First-principles data

Compound & Space group & System & Functional & Result & observed \\
\hline
As1 Cd1 Ge2 Mg1 P3 & P1 & +4.5% [010] uniaxial strain, lateral dimensions fixed & r2SCAN meta-GGA & elastic strain energy 15.05 meV atom⁻¹; uniaxial stress (tension positive) 4.584 GPa & - \\
Al1 Ga3 N4 & P3m1 & under biaxial strain of -1.2% in the (0001) plane & DFT (PBEsol) & calculated energy band gap 2.36 eV & Al1 Ga3 N4 (alloy, P63mc): band gap 3.95 eV (film, 106 nm, 300 K, spectroscopic ellipsometry) \\
Al1 As1 P1 Sc1 & Cm & - & DFT-LDA & E$_{f}$ -0.68 eV atom⁻¹ & - \\
Cu1 S2 Y1 & P2/m & - & PET-OMat-S (machine-learned potential) & frequency of the lowest Γ-point optical mode (negative values denote imaginary frequencies) 84.24 cm^-1; average κ$_{L}$ at room temperature 2.349 W/m·K; mean phonon thermal conductivity κ$_{ph}$ at room temperature, excluding phonon-isotope scattering 2.355 W/m·K & - \\
Nb1 Ru3 & I4/mmm & - & HSE06 hybrid DFT & mean density of states in a window of roughly ±0.2 eV centred on E$_{F}$ 0.800 states/eV per atom; Fermi-surface average of v$_{F}$ 5.674 10⁵ m/s & - \\
Pd1 Pt1 Ti1 Zn1 & I$\bar{4}$m2 & keeping the ScPtPdZn lattice & r2SCAN meta-GGA & phonon-limited in-plane resistivity ρ$_{ab}$ at room temperature 58.91 μΩ·cm; ρ$_{c}$ (phonon-limited, 300 K) 79.28 μΩ·cm; dimensionless electron–phonon coupling λ$_{el}$-ph 0.316; conduction-electron mean free path at room temperature 5.171 nm & - \\
IF5 & Cmc21 & - & r²SCAN+D3(BJ) & cell volume per atom 16.1 Å3/atom & IF5 (C2/c): volume 15.91 Å³/atom (diffraction) \\
Pt1 Ta1 & P4/nmm & - & PET-OMat-S (machine-learned potential) & K$_{0}$ 226 GPa & - \\